Calculated properties

| compound | space group | functional | cell volume per atom [Å³ per atom] | experimental value |
|---|---|---|---|---|
| Na2FeAlO4 | P41 | r²SCANh | 13.1 | - |
| HfTaC | P3m1 | DFT-r2SCAN | 14.9 | - |
| Sc6CN2 | P-31m | DFT-r2SCAN | 16.7 | - |
| TiRhAs | Pnma | DFT-r2SCAN | 14.9 | volume = 14.88 Å³/atom (diffraction) |
| Mg2IrB2 | P4/mbm | DFT-PBEsol | 11.7 | - |
| BiInHf2O8 | P2 | DFT-r2SCAN | 12.7 | - |
| Sc6Zn2N | Fm-3m | DFT-r2SCAN | 18.9 | - |
| Ti3In | Pm-3m | DFT-r2SCAN | 18.7 | - |
| MgZnBe6O8 | I-4m2 | DFT-r2SCAN | 7.9 | - |
| Nb5GaSn3 | P6_3/mcm | DFT-r2SCAN | 18.6 | - |
| SrBeSiO4 | P4122 | DFT-r2SCAN | 11.5 | - |
| ZnBe3O4 | I-42m | DFT-r2SCAN | 7.9 | - |
| CrB-type tantalum monoboride | - | DFT-r2SCAN | 11.2 | volume = 11.21 Å³/atom (diffraction) |
| Y3TaO7 | C222_1 | DFT-r2SCAN | 13.3 | volume = 13.17 Å³/atom (diffraction) |
| Hf6BSb2 | P-62m | DFT-r2SCAN | 19.7 | - |
| Hf7SiO16 | F-43m | DFT-r2SCAN | 10.8 | - |
| Hf3Nb2AlSn3 | P6_3/mcm | DFT-r2SCAN | 19.8 | - |
| Tl3W4O12 | Im-3m | DFT-r2SCAN | 12.9 | - |
| PbHg3CdZn4Sn3O16 | P2 | DFT-r2SCAN | 13.2 | - |
| Hf3NbN | Pm-3m | DFT-r2SCAN | 17.6 | - |
| Rb4Ge9 | I4mm | DFT-r2SCAN | 33.6 | - |
| Ir2HfIn | I4/mmm | DFT-r2SCAN | 16.9 | - |
| Zr3P | Pnma | DFT-PBEsol | 19.2 | - |
| In4ClF3 | R3 | r²SCAN+rVV10 | 22.9 | - |
| Ta3C2 | R-3m | DFT-r2SCAN | 12.7 | - |
| Ta3W2SiB2 | I4cm | DFT-r2SCAN | 13.3 | - |
| ThMg2Si2 | P4/mmm | DFT-r2SCAN | 20.7 | - |